Calculated properties

When tetragonal SrMgTiPt₂ (I4̄m2, tetragonal) is calculated with PBEsol, the atomic volume is 20.7 Å³/atom.
When rhombohedral Au₅Sn (R32, rhombohedral) is calculated with r2SCAN, the atomic volume is 18.4 Å³/atom. Experiment gives it a volume of 17.88 Å³/atom (diffraction).
When tetragonal Ta₂CrIr (P4/mmm, tetragonal) (under biaxial strain of -3.6% in the (001) plane) is calculated with r2SCAN, the atomic volume is 14.9 Å³/atom.
When cubic YScIrZn (F4̄3m, cubic) is calculated with MACE-MPA-0 (machine-learned potential), the atomic volume is 19.5 Å³/atom.
When CdNi (R-3m) is calculated with MS0, the atomic volume is 15.1 Å³/atom. As measured, CdNi (Fd-3m) has a volume of 15.39 Å³/atom (diffraction).
When Rh2CuAl (P4/mmm) is calculated with MACE-MPA-0 (machine-learned potential), the atomic volume is 13.4 Å³/atom.
When trigonal LaHfBiO₆ (P312, trigonal) is calculated with WC, the atomic volume is 15.0 Å³/atom.
We ran HISS on Sr3Ga2Se6 (I4/mmm) and found that its atomic volume is 27.3 Å³/atom.
We ran WC on tetragonal Li₂BaS₂ (I4/mmm, tetragonal) and found that its atomic volume is 19.7 Å³/atom.
We ran PBEsol+SOC on orthorhombic Ga₄AlSb₄As (Imm2, orthorhombic) and found that its atomic volume is 27.5 Å³/atom.
We ran rev-vdW-DF2 on orthorhombic WMoRu₂ (Pmmm, orthorhombic) and found that its atomic volume is 14.6 Å³/atom.
When CoS (F-43m) is calculated with PBEsol, the atomic volume is 14.6 Å³/atom. Experimentally, CoS (P63/mmc) has a volume of 12.66 Å³/atom (diffraction).